[r²SCAN+rVV10] SnSi2CGe2 (P3m1) (remark: doubtful: it includes the strain energy of another functional's geometry): enthalpy of formation = 0.48 eV per atom
[DFT-PBEsol] AgCu2 (P-3m1): calculated band gap = 0.00 eV
[vdW-DF] LiV2O4 (P21/m): cell volume per atom = 11.5 Å3/atom; vs measured: LiV2O4 (Fd-3m): volume = 10.00 Å³/atom (295 K, diffraction)
[DFT-PBE] LaYV2O6 (P-3m1), no spin (remark: doubtful: it includes the strain energy of another functional's geometry): energy relative to the ferromagnetically initialized configuration = 407.3 meV per V atom
[PET-OMAD-S (machine-learned potential)] ordered W0.5Mo0.5N (P-3m1): polycrystalline shear modulus in the Voigt-Reuss-Hill approximation = 207.7 GPa, modulus of elasticity (Hill average) = 522.2 GPa, elastic stiffness constant C11 = 546.9 GPa, elastic stiffness constant C12 = 250.6 GPa, elastic stiffness constant C13 = 241.7 GPa, elastic stiffness constant C33 = 682.8 GPa
[WC] ordered Ga0.5Al0.5Bi (P3m1): enthalpy of formation = 0.09 eV per atom
[DFT-PBE] antifluorite Rb2S (Fm-3m) (remark: without LO-TO splitting): top zone-centre optical mode = 134 cm-1
[LAK] Ba3In2O3Te3 (Imm2) (remark: doubtful: it includes the strain energy of another functional's geometry): enthalpy of formation = -1.60 eV per atom
[DFT-PBEsol] WTi3O8 (C222), +3% biaxial strain in the (010) plane: cell volume per atom = 11.8 Å3/atom
[DFT-PBE] baddeleyite-type HfO2, biaxial ε_∥ = -1.5%, (001) plane: calculated minimum direct band gap = 4.187 eV; vs measured: unstrained HfO2 (monoclinic, P21/c): smallest direct gap = 5.61 eV (powder, 300 K, diffuse reflectance)
[SevenNet-l3i5 (machine-learned potential)] Li2PtZn (P4/mmm): elastic stiffness constant C11 = 32.71 GPa, elastic stiffness constant C12 = 62.48 GPa, elastic stiffness constant C13 = 57.52 GPa, elastic stiffness constant C33 = 194.6 GPa, elastic stiffness constant C44 = 32.26 GPa
[DFT-PBEsol] Hf3Ti2WN6 (Pm): density of states within about 0.4 eV of the Fermi energy = 0.366 states/eV per atom
[MACE-MPA-0 (machine-learned potential)] Pb2Si6CGe7 (P3m1), under 1.5 GPa pressure: cell volume per atom = 22.0 Å3/atom
[HSE06@PBE] CaPbSn2O6 (Amm2): calculated minimum direct band gap = 3.623 eV
[PBEsol+U] MgH2O2, two-dimensional crystal: lowest zone-centre optic mode frequency (negative when imaginary) = 273.3 cm-1
[vdW-DF-cx] Pb3GeO4 (Cm), at 3 GPa: electron effective mass m* = 0.25 m_0